Simulation summary

When ordered Mg0.25Zn0.75Te (I-42m, No. 121) is calculated with SevenNet-l3i5 (machine-learned potential), the average volume per atom is 31 Å³/atom. When a neutral S vacancy in GeS2 (Ibam) (under -2.4% of biaxial strain in the (001) plane, 36-atom cell, Ge-rich) is calculated with SevenNet-0+D3(BJ) (machine-learned potential), the defect formation enthalpy ΔHf is 0.8 eV. When Si incorporated on the Ga sublattice (site 1 of 3) in ordered In0.5Ga1.5O3 (Cm, No. 8) (doped with 16.7% silicon) is calculated with AM05, the computed widest DOS gap near the Fermi level EF is 1.505 eV and the computed energy of the lowest unoccupied state relative to the highest occupied state is 0.000 eV. Experiment gives In0.5Ga1.5O3 (alloy, monoclinic beta-Ga2O3 type (dominant), C2/m) a band gap of 4.55 eV (film). We ran GFN1-xTB (tight binding) on SnSi7 (P3m1) and found that its electronic DOS in a window of about ±0.4 eV centered on the Fermi energy is 0.140 states/eV per atom.